Task: estimate the r²SCAN50 result for SrCu₂S₂ in P3̄m1.
Answer: calculated smallest direct gap 4.991 eV

Task: estimate the r²SCANh result for C₈H₂₆Al₂N₄ in P1̄ (+2% biaxial strain in the (001) plane).
Answer: calculated smallest direct gap 4.965 eV

Task: estimate the DFT-PBEsol result for BAlN₂ in Pca2₁ (-3% biaxial strain in the (001) plane).
Answer: calculated smallest direct gap 4.824 eV

Q: What does DFT-r2SCAN give for germania in P2₁/c (on the lattice of TiO2)?
A: The calculated smallest direct gap is 1.782 eV.
In the lab, unstrained GeO2 (rutile, P42/mnm) shows a band gap of 4.68 eV (10 K, optical absorption).

Task: estimate the DFT-r2SCAN result for Zn₃SnHg₂S₆ in P1.
Answer: calculated smallest direct gap 1.485 eV

Q: What does TPSS give for PtTl₂F₆ in P3̄m1 (+1.5% uniaxial strain along [1-100])?
A: The calculated smallest direct gap is 2.462 eV.

Task: estimate the DFT-HSE06 result for Ag₃AlGa₂S₆ in P31c (+2.4% uniaxial strain along [11-20]).
Answer: calculated smallest direct gap 2.255 eV

Task: estimate the HSE06+D3 result for C₆H₃F₃ in C2/c (at 1 GPa).
Answer: calculated smallest direct gap 5.683 eV

Task: estimate the HISS result for TiSn₃SSe₇ in P3m1.
Answer: calculated smallest direct gap 1.393 eV

Task: estimate the HSEsol result for SrLa₂Se₂F₄ in I4/mmm (on the lattice of SrLa2S2F4).
Answer: calculated smallest direct gap 1.957 eV

Q: What does DFT-HSE06 give for In₄AlP₅ in I4̄m2?
A: The calculated smallest direct gap is 1.800 eV.
Measurements on Al0.2In0.8P (P63mc) find a band gap of 1.8 eV (nanostructure, 300 K, broad cathodoluminescence peak assigned to the shell).

Task: estimate the B1WC result for silver(I) selenide in Cmcm (on the lattice of Ag2S).
Answer: calculated smallest direct gap 1.710 eV
Experimentally, unstrained Ag2Se (P212121) has a band gap of 0.07 eV (approximate).

Task: estimate the evGW0@r²SCAN result for K₂TaNbO₆ in Cm.
Answer: calculated smallest direct gap 3.998 eV

Q: What does DFT-HSE06 give for Y₄Ag₄Se₃STe₄ in Pm (+5.4% shear strain between [001] and [010])?
A: The calculated smallest direct gap is 2.215 eV, the hole mass (harmonic mean over directions) is 0.621 m_e, the energy relative to the unstrained cell is 5.503 meV/atom and the shear stress is 1.185 GPa.

Q: What does GW (G0W0@r²SCAN) give for PdSiSe₃ in C2/m (+2% uniaxial strain along [100])?
A: The calculated smallest direct gap is 2.325 eV.

Q: What does GLLB-SC give for Sr₂Ca₂SiGe in Imma (-1.5% biaxial strain in the (001) plane)?
A: The calculated smallest direct gap is 1.239 eV.

Task: estimate the PBE0 result for MgZn₃Cd₂S₂Se₄ in Cm.
Answer: calculated smallest direct gap 2.792 eV

Q: What does DFT (LDA) give for Mg2BeCd3Te6 in P3m1?
A: The calculated smallest direct gap is 0.920 eV.

Task: estimate the DFT-r2SCAN result for ScGaO₃ in P6₃/mmc (on the lattice of ScInO3).
Answer: calculated smallest direct gap 1.925 eV

Q: What does DFT-HSE06 give for SrMg₅Te₆ in C2/m?
A: The calculated smallest direct gap is 1.996 eV and the hole mass (harmonic mean over directions) is 0.320 m_e.

Task: estimate the DFT-HSE06 result for Na2Rb2TeSe in Imma.
Answer: calculated smallest direct gap 2.880 eV

Q: What does GW (G0W0@r²SCAN) give for Cd₂AlNS₂ in Cmc2₁?
A: The calculated smallest direct gap is 2.824 eV.

Q: What does DD-RSH-CAM give for C₁₆H₂₂Br₆F₂N₂Sn in P1̄?
A: The calculated smallest direct gap is 4.108 eV.
Experiment gives it an optical gap of 2.58 eV.

Q: What does sX-LDA give for Sr₂SH₂ in P3̄m1 (+6.75% shear strain between [1-100] and [0001])?
A: The calculated smallest direct gap is 3.414 eV and the median energy of the optical transitions is 7.196 eV.

Q: What does WC give for In₂AlP₂As in Cm (on the lattice of In2GaP2As)?
A: The calculated smallest direct gap is 0.809 eV.

Task: estimate the DFT-HSE06 result for AlInS₂ in R3m (on the lattice of ScInS2) (remark: doubtful: a control may not isolate what it is meant to, or may not be quite as described).
Answer: calculated smallest direct gap 2.079 eV

Q: What does DFT-HSE06 give for Mg₃Cd₃Se₅Te in P3m1?
A: The calculated smallest direct gap is 1.373 eV and the hole mass (harmonic mean over directions) is 0.379 m_e.

Q: What does r²SCAN0 give for AlGaS₂ in Cm?
A: The calculated smallest direct gap is 3.817 eV.

Q: What does DFT-HSE06 give for BaSiF6 in R-3?
A: The calculated smallest direct gap is 9.984 eV and the median energy of the optical transitions is 19.44 eV.

Q: What does DFT-PBEsol give for TiSn₃S₇Se in R3m (+2% uniaxial strain along [0001])?
A: The calculated smallest direct gap is 0.457 eV.

Task: estimate the revM06 result for C₆Cl₂N₄S₂ in P2₁/c (at 6 GPa).
Answer: calculated smallest direct gap 3.266 eV

Task: estimate the DFT-HSE06 result for tungsten oxide tetrafluoride in C2/c.
Answer: calculated smallest direct gap 6.246 eV